Calculated properties

| crystal | symmetry | system | functional | remark | cell volume per atom [Å3/atom] | observed |
|---|---|---|---|---|---|---|
| AlCu | C2/m, #12 | - | PET-MAD-S 1.6 (machine-learned potential) | doubtful: it relaxed to a cell whose proportions differ from the given one's by over 8% | 13.1 | - |
| CGe₅Si₅Sn | Pm, #6 | - | GFN1-xTB (tight binding) | - | 21.2 | - |
| C₅TaTi₄ | R-3m, #166 | under uniaxial strain of +1.5% in the [0001] direction | DFT-PBEsol | - | 10.2 | - |
| N₃Ru₂Ta₄ | C2/m, #12 | - | MACE-MPA-0 (machine-learned potential) | - | 12.7 | - |
| rutile HfO2 | P42/mnm | +1.6% biaxial strain in the (001) plane | DFT-PBEsol | - | 12.6 | unstrained HfO2 (P21/c): volume 11.53 Å³/atom (diffraction) |
| ordered W₀.₅Mo₀.₅SSe | P3m1, #156 | (0001) in-plane biaxial strain of -2.4% | PBE+D3(BJ) | - | 17.8 | - |
| C₆Mo₃TaW₂ | P3m1, #156 | (0001) in-plane biaxial strain of +0.75% | DFT-PBE | - | 10.8 | - |
| HfTiO4 | P2/c | +1.6% biaxial strain in the (001) plane | DFT-PBE | - | 11.6 | - |
| Hf2SSe3 | P3m1 | - | PBE+D3(BJ) | - | 23.5 | - |
| HfSi₆TiW | P2, #3 | - | optB88-vdW | - | 14.8 | - |
| ordered SrHf₀.₅Ti₀.₅O₃ | Amm2, #38 | (001) in-plane biaxial strain of +2% | DFT-PBEsol | - | 13.3 | - |
| Co₂Ge₄PdPt | Pm, #6 | - | DFT-PBE | - | 15.0 | - |
| ordered AlP₀.₅As₀.₅ | P3m1, #156 | - | PET-MAD-S 1.6+D3(BJ) (machine-learned potential) | - | 21.4 | - |
| ordered TiPtGe₀.₅Si₀.₅ | R3m, #160 | - | DFT-PBEsol | - | 16.9 | - |
| BaO₆PbTi₂ | P4/mmm, #123 | (110) in-plane biaxial strain of -1% | DFT-PBE | - | 12.6 | - |
| In₅NP₄ | R3m, #160 | - | DFT-PBE | - | 24.3 | - |
| AuBiS2 | Amm2 | - | DFT-PBEsol | - | 21.3 | - |
| InO₃Sc | R3c, #161 | - | MACE-MPA-0 (machine-learned potential) | - | 12.6 | - |
| CdO₃Zn₂ | P6₃mc, #186 | under uniaxial strain of +2.4% in the [0001] direction | DFT-r2SCAN | - | 13.2 | - |
| ordered Ga₀.₇₅In₀.₁₂₅Al₀.₁₂₅N | P-42m, #111 | (001) in-plane biaxial strain of -0.5% | DFT-PBEsol | - | 11.7 | - |
| ordered Ge₀.₇Si₀.₃ | R3m, #160 | - | GFN1-xTB (tight binding) | - | 23.6 | - |
| HfSnS2Se2 | Pm | +0.8% biaxial strain in the (100) plane | vdW-DF | - | 27.8 | - |
| Hf5CN4 | R-3m | -2% uniaxial strain along [0001] | SevenNet-l3i5 (machine-learned potential) | - | 11.8 | - |
| FePO4 | Cmcm | -1% biaxial strain in the (001) plane | PET-OMat-S (machine-learned potential) | - | 11.1 | unstrained FePO4 (P3121): volume 13.66 Å³/atom (293 K, diffraction) |